YIr2 (P63/mmc)
functional: r2SCAN
ΔHf: -0.88 eV atom⁻¹
lab value: YIr2 (Fd-3m): formation enthalpy = -178.2 kJ/mol, or -0.6156 eV/atom (powder, direct synthesis calorimetry at 1473 K)

rhombohedral Ba₃Sc₂H₆O₃ (R3̄c, rhombohedral)
functional: r2SCAN
ΔHf: -1.66 eV atom⁻¹